Nowotny–Juza LiZnP, (001)-plane biaxial strain: +2% / PBE (remark: without LO-TO splitting) / highest optical phonon frequency at Γ 353 cm-1; vs measured: unstrained LiZnP (F-43m): highest zone-centre phonon = 363 cm⁻¹ (Raman scattering)
Ga4Al4N7As [No. 8] / PET-OMat-S (machine-learned potential) (remark: without LO-TO splitting) / highest optical phonon frequency at Γ 774 cm-1
rock-salt ScN [No. 225], (001)-plane biaxial strain: -1% / PBEsol (remark: without LO-TO splitting) / highest optical phonon frequency at Γ 340 cm-1; vs measured: ScN (Fm-3m): highest zone-centre phonon = 340.7 cm⁻¹ (film, spectroscopic ellipsometry)
InBNP [No. 160] / LDA (remark: without LO-TO splitting) / highest optical phonon frequency at Γ 988 cm-1
zinc-blende CdTe / AM05 (remark: without LO-TO splitting) / highest optical phonon frequency at Γ 142 cm-1; vs measured: highest zone-centre phonon = 141 cm⁻¹ (Raman scattering)
Sr2TiGeO6 [No. 225] / r²SCAN (remark: without LO-TO splitting) / highest optical phonon frequency at Γ 827 cm-1
fluorite-type CoSi2, -0.5% axial strain in the [111] direction / LDA (remark: without LO-TO splitting) / highest optical phonon frequency at Γ 357 cm-1
CuTaSe3 [No. 38] / PET-OMAD-S (machine-learned potential) (remark: without LO-TO splitting) / highest optical phonon frequency at Γ 243 cm-1
1T-HfS2 / vdW-DF2 (remark: without LO-TO splitting) / highest optical phonon frequency at Γ 317 cm-1; vs measured: highest zone-centre phonon = 340.2 cm⁻¹ (1T, 300 K, Raman scattering)
Ga3Zn [No. 221], at the lattice parameters of Au3Zn / SevenNet-l3i5 (machine-learned potential) (remark: without LO-TO splitting) / highest optical phonon frequency at Γ 125 cm-1
rock-salt CsI, +3% (001) biaxial strain, out-of-plane dimension fixed / LAK (remark: without LO-TO splitting) / highest optical phonon frequency at Γ 73 cm-1; vs measured: unstrained CsI (Pm-3m): highest zone-centre phonon = 63.71 cm⁻¹ (measured phonon dispersion)
Si3C5 [No. 215], -2.25% (001) biaxial strain, out-of-plane dimension fixed / Tersoff (force field) (remark: without LO-TO splitting) / highest optical phonon frequency at Γ 2571 cm-1
ZrHf2Nb [No. 25] / PBE (remark: without LO-TO splitting) / highest optical phonon frequency at Γ 147 cm-1
HfPtSi [No. 216], at the lattice parameters of TiPtSi / MACE-MPA-0 (machine-learned potential) (remark: without LO-TO splitting) / highest optical phonon frequency at Γ 311 cm-1
SnGe [No. 51] / PBE+D3(BJ) (remark: without LO-TO splitting) / highest optical phonon frequency at Γ 225 cm-1
Sn3N4 [I-43d] / PBEsol (remark: without LO-TO splitting) / highest optical phonon frequency at Γ 665 cm-1
HfZrN2 [P4/mmm] / PBEsol (remark: without LO-TO splitting) / highest optical phonon frequency at Γ 526 cm-1
CaZn2O3 [P3m1] / SevenNet-0 (machine-learned potential) (remark: without LO-TO splitting) / highest optical phonon frequency at Γ 557 cm-1
Fe3Pb [Fm-3m] / PET-OMat-S (machine-learned potential) (remark: without LO-TO splitting) / highest optical phonon frequency at Γ 205 cm-1
L10 PtNi, P = 4 GPa / SevenNet-0 (machine-learned potential) (remark: without LO-TO splitting) / highest optical phonon frequency at Γ 226 cm-1
TiVCSi [No. 160] / MACE-MPA-0 (machine-learned potential) (remark: without LO-TO splitting) / highest optical phonon frequency at Γ 521 cm-1
In3AlO6 [R3] / MACE-MPA-0 (machine-learned potential) (remark: without LO-TO splitting) / highest optical phonon frequency at Γ 607 cm-1
ThAl2 [P6/mmm], -1.2% uniaxial strain along [0001] / PBEsol (remark: without LO-TO splitting) / highest optical phonon frequency at Γ 391 cm-1
MoSi2-type Au2Al [I4/mmm], at 12 GPa / PBEsol (remark: without LO-TO splitting) / highest optical phonon frequency at Γ 244 cm-1
NaPt2 [No. 227], at the lattice parameters of NaAg2 / vdW-DF-cx (remark: without LO-TO splitting) / highest optical phonon frequency at Γ 186 cm-1
Pb2SnTiO6 [No. 225] / PBE (remark: without LO-TO splitting) / highest optical phonon frequency at Γ 744 cm-1
cubic perovskite KSnI3, P = 8 GPa / PET-MAD-S 1.6 (machine-learned potential) (remark: without LO-TO splitting) / highest optical phonon frequency at Γ 179 cm-1
wurtzite SiGe, +1.2% axial strain in the [11-20] direction / Tersoff (force field) (remark: without LO-TO splitting) / highest optical phonon frequency at Γ 445 cm-1; vs measured: Si0.5Ge0.5 (diamond-type random alloy, Fd-3m): highest zone-centre phonon = 490 cm⁻¹ (film, 300 K, Raman scattering)
CuZn2InSe4 [No. 121], P = 0.5 GPa / PET-MAD-S 1.6+D3(BJ) (machine-learned potential) (remark: without LO-TO splitting) / highest optical phonon frequency at Γ 224 cm-1
scheelite-type NaReO4, (001)-plane biaxial strain: +1.2% / PBEsol (remark: without LO-TO splitting) / highest optical phonon frequency at Γ 961 cm-1
Pb6S5Se [No. 187] / PET-MAD-S 1.6 (machine-learned potential) (remark: without LO-TO splitting) / highest optical phonon frequency at Γ 240 cm-1
Co2PtNi [No. 47] / PBE (remark: without LO-TO splitting) / highest optical phonon frequency at Γ 238 cm-1